The (110) surface of ScInN2 in P4/mmm (4.6 Å film) was studied in rSCAN, where its electron affinity χ equals 3.6 eV.

the Pt2Mo-type VNi2 (0 1 0) surface (thickness t = 8.8 Å) was studied in PBEsol, where its average nearest-neighbor distance equals 2.458 Å, its slab thickness between the outermost nuclei equals 7.024 Å and its minimum distance between any two atoms equals 2.426 Å.

Within PBE, PrYAl4 in F-43m is found to have an average DOS within approximately ±0.4 eV of the Fermi level of 1.391 states/eV per atom, a spin polarization near EF of 59.63 % and a max. atomic spin moment ms of 2.031 μ_B.

A sheet of AsSbCl3I3 in P3 (2 layers) was studied in PBE+D3(BJ), where its cleavage energy equals 0.2 J/m2.

Within CHGNet 0.3.0 (machine-learned potential), the (010) surface of MgZn3O4 in Amm2 (7.8 Å film) (remark: doubtful: the cell's symmetry or starting geometry may have kept it from a lower structure) is found to have a surface formation energy of 2.1 J/m2.

ordered In0.6Ga0.4Sb in C2, #5 was studied in PBEsol, where its minimum distance between any two atoms equals 2.652 Å.

An oxygen substitutional on nitrogen (O_N) (site 2 of 2) in Hf2TiN3 in C2/m, #12 (substituted fraction x = 1/15) was studied in MACE-MPA-0 (machine-learned potential), where its substitutional energy equals -1.4 eV.

Within PBEsol+U, the Li2MnO2 (0001) surface in P-3m1, #164 (thickness t = 10.5 Å) is found to have an ionization potential (IP) of 2.5 eV.

Within PBEsol, Heusler Co2MnGa in Fm-3m is found to have an a-axis lattice constant of 5.629 Å. When it is measured, a = 5.764 Å (X-ray diffraction).

A vanadium substitutional on tungsten in ordered W0.5Mo0.5Se2 in P-6m2, #187 (substituted fraction x = 1/4) was studied in rev-vdW-DF2 (remark: doubtful: the moment doesn't fit the electron count, so bands are partly filled on this k-mesh), where its calculated max. energy gap near EF equals 0.632 eV and its calculated E_gap (HOMO-LUMO) equals 0.000 eV. Experiment gives W0.5Mo0.5Se2 (monolayer, P63/mmc) an optical gap of 1.57 eV (monolayer, 300 K, photoluminescence).

The (0001) surface plane of gray antimony (Sb) (thickness t = 18.4 Å) was studied in LDA, where its average DOS within approximately ±0.2 eV of the Fermi level equals 0.104 states/eV per atom.

The neutral sulfur vacancy (V_S) in ordered ZnS0.5Te0.5 in R3m, #160 (28-site supercell, all Δμ = 0 relative to the elemental phases) was studied in MACE-MPA-0+D3(BJ) (machine-learned potential), where its E_f equals 3.7 eV.

Within r²SCAN, the zinc-blende GaP (1 1 0) surface in F-43m, #216 (thickness t = 11.5 Å) is found to have an electron affinity χ of 4.2 eV. When it is measured, the electron affinity is 3.45 eV (single crystal, (110) face, cleaved surface, approximate preliminary value, photoemission).

Fe3Co2Ni in P-3m1 was studied in PBE, where its stiffness matrix element C13 equals 103.3 GPa, its stiffness matrix element C33 equals 333.2 GPa, its stiffness matrix element C44 equals 42.71 GPa, its max. atomic spin moment ms equals 2.798 μ_B, its Voigt-Reuss-Hill Poisson ratio ν_VRH equals 0.403 and its aggregate compressional wave velocity VP equals 5.332 km s⁻¹.

the ordered Sn0.5Ge0.5Te (0 1 0) surface in Cm, #8 (thickness t = 6.4 Å) was studied in LDA, where its ionization potential (IP) equals 4.6 eV.

A film with its surfaces parallel to the (10-10) planes of Al (thickness ≈ 7 Å, Ru substituted for the outermost Al) was studied in RPBE, where its magnetic moment equals 0.1 Bohr magnetons per atom.